Simulation summary

In experiments on unstrained Co (P63/mmc), the ordered moment is 1.71 μB (powder, for Co). According to DFT-LDA, hcp cobalt metal [P63/mmc, hexagonal] (+3.6% biaxial strain in the (0001) plane, other dimensions held) has a near-Fermi-level density of states (DOS, window half-width ≈ 0.2 eV) of 0.922 states/eV per atom, a spin polarisation near the Fermi level of -59.69 % and a maximum local spin moment of 1.631 μB.

At the DFT (PBEsol) level, BFeNb [P-62m, hexagonal] shows a near-Fermi-level density of states (DOS, window half-width ≈ 0.2 eV) of 0.689 states/eV per atom.

According to DFT (PBE), AuInSn2 [P-3m1] has a near-Fermi-level density of states (DOS, window half-width ≈ 0.2 eV) of 0.373 states/eV per atom and a ⟨vF⟩ of 9.278 10⁵ m/s.

According to DFT (r2SCAN), CNV2 [P4/mmm, tetragonal] (at 8 GPa) has a near-Fermi-level density of states (DOS, window half-width ≈ 0.2 eV) of 0.598 states/eV per atom and a ⟨vF⟩ of 4.960 10⁵ m/s.